Simulation summary

At the CHGNet 0.3.0 (machine-learned potential) level, LaN (Fm-3m) (at the lattice parameters of ThN) shows a K$_{0}$ of 154 GPa. Experiment gives LaN (Fm-3m) a bulk modulus of 135.5 GPa (powder, high-pressure XRD).
According to SevenNet-l3i5 (machine-learned potential), KInBr3 (R-3) has a K$_{0}$ of 15 GPa.
At the PBEsol level, NaCaTlSi (F-43m) shows a K$_{0}$ of 38 GPa.
At the PBEsol level, Ag2Se (Cmcm) shows a K$_{0}$ of 29 GPa.
At the SevenNet-l3i5 (machine-learned potential) level, HfCoSi (R-3m) (at the lattice parameters of VCoSi) shows a K$_{0}$ of 262 GPa.
According to r2SCAN, Sr2ZrIrO6 (C2/m) has a K$_{0}$ of 179 GPa.
According to r2SCAN, Pt$_{5}$Co$_{2}$Sn (I4/mmm) has a K$_{0}$ of 211 GPa.
At the r2SCAN level, W$_{3}$Ge (Pm-3n) shows a K$_{0}$ of 284 GPa.
According to r2SCAN+D3(BJ), 1T-Lu$_{2}$CCl$_{2}$ has a K$_{0}$ of 46 GPa.
At the MACE-MPA-0 (machine-learned potential) level, Co$_{3}$Zn$_{2}$B$_{2}$ (Cmmm) shows a K$_{0}$ of 184 GPa.
According to PET-OMat-S+D3(BJ) (machine-learned potential), Sn$_{4}$HfS$_{4}$Se$_{6}$ (P3m1) has a K$_{0}$ of 33 GPa.
According to MACE-MPA-0 (machine-learned potential), Zr3MoCN3 (P4/mmm) has a K$_{0}$ of 287 GPa.
According to SevenNet-0 (machine-learned potential), Ta$_{4}$V$_{5}$ (P-3m1) (at the lattice parameters of Ta$_{4}$Nb$_{5}$) has a K$_{0}$ of 89 GPa.
At the PET-OMat-S (machine-learned potential) level, Ta$_{2}$Ni$_{12}$AlGa (I4/mmm) shows a K$_{0}$ of 204 GPa.
According to MACE-MPA-0 (machine-learned potential), Fe$_{3}$Zn (I4/mmm) (remark: doubtful: it relaxed to a cell whose proportions differ from the given one's by over 8%) has a K$_{0}$ of 141 GPa.
According to LDA, NS$_{2}$ (P-1) (pressure: 4.5 GPa) has a K$_{0}$ of 61 GPa.
At the MACE-MPA-0+D3(BJ) (machine-learned potential) level, Ta4Ir5Sb5 (I-4) shows a K$_{0}$ of 179 GPa.
According to PET-OMat-S (machine-learned potential), Hf2WRu3Si3 (Amm2) has a K$_{0}$ of 212 GPa.
According to optPBE-vdW, B$_{4}$P$_{2}$AsSb (P3m1) has a K$_{0}$ of 128 GPa.
According to LDA, NbMnAl (P6$_{3}$/mmc) has a K$_{0}$ of 170 GPa.
According to PET-OMat-S (machine-learned potential), Ru2NiAl2 (I4mm) has a K$_{0}$ of 192 GPa.
According to LDA, V$_{2}$ZrCo$_{3}$ (P4/mmm) has a K$_{0}$ of 213 GPa.
According to MEAM (force field), MnFeCo$_{3}$Ni$_{3}$ (P4mm) has a K$_{0}$ of 190 GPa.
According to SevenNet-l3i5 (machine-learned potential), Rb$_{2}$CdSi (Cmcm) has a K$_{0}$ of 16 GPa.